Experimentally, Ag2Se (P212121) has a volume of 19.86 Å³/atom (290 K, diffraction). silver selenide (Ag2Se) (space group P212121) was studied in HSEsol, where its volume per atom equals 19 Å3/atom. Within r2SCAN, Ra9Pr4W11O48 (space group P-4) is found to have a volume per atom of 17 Å3/atom.